crystal  space group  system  measured  functional  remark  result
GaZn₂AgS₄  I4̄  -  -  DFT-r2SCAN  -  volume 20.5 Å³ per atom
Ni6ZnSb  P-6m2  -  -  DFT-r2SCAN  the magnetic order is undecided  magnetic moment 0.00 μB per atom
CdBaAsF  P4/nmm  temperature: 300, mass of: Cd, mass: 65.4  -  Boltzmann equation in the hybrid HSE06, with Cd's mass set to 65.4  -  mean lattice thermal conductivity at 300 K by the Boltzmann equation in HSE06, with one element's mass changed 2.98 W/(m K); lattice thermal conductivity in its best direction at 300 K by the Boltzmann equation in HSE06, with one element's mass changed 3.43 W/(m K); lattice thermal conductivity in its worst direction at 300 K by the Boltzmann equation in HSE06, with one element's mass changed 2.07 W/(m K); ratio of the best direction's lattice thermal conductivity to the worst's at 300 K by the Boltzmann equation in HSE06, with one element's mass changed 1.66; mean lattice thermal conductivity with one isotope of each element at 300 K by the Boltzmann equation in HSE06, with one element's mass changed 2.98 W/(m K); mean width of the phonons, as a share of their frequency, at 300 K by the Boltzmann equation in HSE06, with one element's mass changed 2.76 %
MgCaBaP₂  Cmc2₁  -  -  r2SCAN+rVV10  -  density 3.34 g/cm³; energy above competing phases -33 meV/atom; cohesive energy 3.95 eV/atom
Rh₃CaC  Pm3̄m  -  -  a calculation of the electrons' pair interaction (RPA screening on LDA's bands)  -  screened Coulomb repulsion μ 0.46
C4N6  Cmce  -  -  DFT-HSE06  -  volume 18.2 Å³ per atom
WFeNdNaO₆  P2₁  -  -  DFT-r2SCAN  -  formation energy -2.55 eV per atom
NbTaCu₆Se₈  P4̄m2  -  -  DFT-r2SCAN  -  magnetic moment 0.00 μB per atom
PbSc  I4₁/amd  -  -  DFT-r2SCAN  -  density 8.64 g/cm³; energy above competing phases -3 meV/atom; cohesive energy 3.95 eV/atom; states at Fermi level 0.31 per eV per atom
InSnBi  I41md  -  -  r2SCAN+rVV10  -  density 6.59 g/cm³; energy above competing phases 66 meV/atom; cohesive energy 2.85 eV/atom; states at Fermi level 0.13 per eV per atom
FeTbB  Pnma  -  -  DFT-r2SCAN  4f moments left out  largest atomic moment 1.94 μB; magnetisation 0.00 T; size of the spin polarisation at Fermi level 0.00 %; lead of parallel spins over the best other order -47 meV per magnetic atom
SbAs₃Te₆  P2₁/m  (102̄) facet  -  r2SCAN+D4  -  ionization energy 4.80 eV
Bi₂Rb₂O₅  P4/mmm  -  -  r2SCAN+rVV10  -  shear modulus 45 GPa; Young's modulus 111 GPa
FeSi-type OsSi  P213  -  volume 13.22 Å³/atom (diffraction)  DFT-r2SCAN  -  volume 13.5 Å³ per atom
CrSI  Pmmn  temperature: 300, mass of: I, mass: 35.5  -  Boltzmann equation in r2SCAN+rVV10, with I's mass set to 35.5  -  mean width of the phonons, as a share of their frequency, at 300 K by the Boltzmann equation in r2SCAN, with one element's mass changed 0.68 %; share of the lattice thermal conductivity that is tunnelling between modes at 300 K by the Boltzmann equation in r2SCAN, with one element's mass changed 0.39 %; share of the heat-carrying phonons' scattering that is by four-phonon collisions at 300 K by the Boltzmann equation in r2SCAN, with one element's mass changed 10.5 %; free path beyond which half of the heat is carried at 300 K by the Boltzmann equation in r2SCAN, with one element's mass changed 45.5 nm
MgAc  Pm3̄m  -  -  isotropic Eliashberg theory in PBEsol, with spin-orbit coupling  -  superconducting temperature by isotropic Eliashberg theory, with spin-orbit coupling 0.9 K
Ti₃Ba₄O₁₀  I4/mmm  -  -  DFT-r2SCAN  without LO-TO splitting  highest zone-center phonon 642 cm⁻¹
ZnMg₂Te₃  Imm2  temperature: 300  -  Boltzmann equation in r2SCAN+rVV10  -  mean lattice thermal conductivity at 300 K by the Boltzmann equation in r2SCAN 10.40 W/(m K); lattice thermal conductivity in r2SCAN with dispersion forces at 300 K in the worst direction 9.90 W/(m K); ratio of the best direction's lattice thermal conductivity to the worst's at 300 K by the Boltzmann equation in r2SCAN 1.12; mean width of the phonons, as a share of their frequency, at 300 K by the Boltzmann equation in r2SCAN 0.94 %; share of the lattice thermal conductivity that is tunnelling between modes at 300 K by the Boltzmann equation in r2SCAN 0.71 %
NbKSI₄  C2  -  -  a calculation of effective masses (r2SCAN on HSE06's structure, without spin-orbit coupling)  -  density-of-states mass of the electrons 3.93 mₑ; density-of-states mass of the holes 6.75 mₑ; mean hole mass 1.83 mₑ; electrons' least distance to the next band, among the states near their edge 0.48 eV; electron mass in the lightest direction 0.67 mₑ; electron mass in the heaviest direction 15.43 mₑ
Ta₄GaTe₄Se₄  F4̄3m  wavelength: 633, thickness: 10  -  r2SCAN+rVV10  -  least plasma energy over polarisations 0.62 eV; ratio of the second-greatest to the greatest of the three principal plasma energies 1; width of the clear window above the lowest plasmon 0.00 eV; reflectance at 633 nm 33 %; plasmonic quality −ε1/ε2 at 633 nm 0.00; lightness L* 64
Ca3InN3  P63/m  -  -  DFT-HSE06  -  calculated band gap 1.46 eV
Al₃Ra₃N₅  C2/c  -  -  DFT-HSE06  -  calculated least direct gap 2.32 eV
Sc3AlB4  Pmmm  -  -  DFT-r2SCAN  -  density 3.50 g/cm³; energy above competing phases 36 meV/atom; cohesive energy 5.82 eV/atom; states at Fermi level 0.26 per eV per atom
RbBS₂  R3̄c  -  -  DFT-HSE06  -  calculated band gap 3.86 eV
Pb₃CuCa₅  P6₃/mcm  -  -  DFT-r2SCAN  -  density 5.54 g/cm³; energy above competing phases 87 meV/atom; cohesive energy 3.07 eV/atom; states at Fermi level 0.41 per eV per atom
SrIn2As2  P2/m  -  -  DFT-r2SCAN  -  volume 28.3 Å³ per atom
CdAg₂SiSe₃S  Pmn2₁  -  -  DFT-r2SCAN  -  density 5.23 g/cm³; energy above competing phases 15 meV/atom; cohesive energy 3.24 eV/atom
SrO₂  Immm  -  -  DFT-HSE06  -  lattice thermal conductivity along a at 300 K by the Boltzmann equation in HSE06 4.77 W/(m K); lattice thermal conductivity along b at 300 K by the Boltzmann equation in HSE06 4.13 W/(m K); lattice thermal conductivity along c at 300 K by the Boltzmann equation in HSE06 6.63 W/(m K); free path beyond which half of the heat is carried at 300 K by the Boltzmann equation in HSE06 21.5 nm; mean lattice thermal conductivity with one isotope of each element at 300 K by the Boltzmann equation in HSE06 5.18 W/(m K); share of the heat-carrying phonons' scattering that is by four-phonon collisions at 300 K by the Boltzmann equation in HSE06 31.7 %
Pd₂GdNaF₈  I422  -  -  Boltzmann equation in r2SCAN  without scattering by spins  ratio of the best direction's lattice thermal conductivity to the worst's at 300 K by the Boltzmann equation in r2SCAN 1.44; lattice thermal conductivity in its worst direction at 300 K by the Boltzmann equation in r2SCAN 2.84 W/(m K); mean lattice thermal conductivity in r2SCAN at 300 K 3.3 W/(m K)
ZrHgS₂  R3̄m  -  -  r2SCAN+rVV10  -  volume 24.7 Å³ per atom
CuLi₂O₂  Immm  (011) facet  -  DFT-r2SCAN  -  ionization energy 3.28 eV
Bi₂La₂Ca₃SrO₁₂  P1  gap: own, wavelength: 589, thickness: 500  -  r2SCAN with independent particles and r2SCANh's gap, at long wavelengths  -  long-wave refractive index by independent particles 2.001; long-wave birefringence by independent particles 0.032